{"compound": "orthorhombic erbium monosilicide", "space_group": "#63", "method": "vdW-DF2", "energy of formation [eV per atom]": -0.59}
{"compound": "Pb2VO2(SeO3)2Cl", "space_group": "P21", "method": "RPBE", "remark": "it relaxed far from the starting structure", "energy of formation [eV per atom]": -1.22}
{"compound": "chalcopyrite lithium gallium telluride", "method": "HSE06 hybrid DFT", "energy of formation [eV per atom]": -0.76}
{"compound": "wurtz-kesterite SnZnLi2Se4", "method": "PBE0", "energy of formation [eV per atom]": -0.95}
{"compound": "hexagonal AlCe3", "space_group": "#194", "method": "revTPSS", "energy of formation [eV per atom]": -0.13, "measured": "formation enthalpy -22 kcal/mol, or -0.239 eV/atom (298 K)"}
{"compound": "trigonal Cu2BaGeS4", "space_group": "#152", "method": "HSE06 hybrid DFT", "energy of formation [eV per atom]": -0.98}
{"compound": "alpha-KHF2", "space_group": "I4/mcm", "method": "DFT (PBEsol)", "energy of formation [eV per atom]": -2.32, "measured": "formation enthalpy -221.72 kcal/mol, or -2.4037 eV/atom (α, 298 K)"}
{"compound": "monoclinic GdK3F6", "space_group": "#14", "method": "LAK", "energy of formation [eV per atom]": -3.61}
{"compound": "Er3Al5O12 garnet", "method": "LAK", "energy of formation [eV per atom]": -3.58}
{"compound": "tetragonal spinel lithium zinc niobate", "method": "RPBE", "energy of formation [eV per atom]": -2.11}
{"compound": "orthoferrite SmFeO3", "method": "r²SCAN+rVV10", "energy of formation [eV per atom]": -2.85, "measured": "formation enthalpy -2.834 eV/atom (compiled experimental thermochemistry)"}
{"compound": "orthorhombic GaY", "space_group": "#63", "method": "MS2", "energy of formation [eV per atom]": -0.72, "measured": "formation enthalpy -140 kJ/mol (powder, high-temperature direct synthesis calorimetry)"}
{"compound": "orthorhombic lithium metasilicate", "space_group": "#36", "method": "revPBE", "energy of formation [eV per atom]": -2.41, "measured": "formation enthalpy -1648.1 kJ/mol (298 K)"}
{"compound": "perovskite potassium zinc fluoride", "method": "r2SCAN meta-GGA", "energy of formation [eV per atom]": -2.84}
{"compound": "CsTa3O6(SeO3)2", "space_group": "P-3m1", "method": "LAK", "energy of formation [eV per atom]": -2.40}
{"compound": "tetragonal bismuth oxychloride", "method": "BLYP", "remark": "it relaxed far from the starting structure", "energy of formation [eV per atom]": -1.23, "measured": "formation enthalpy -366.9 kJ/mol (298.15 K)"}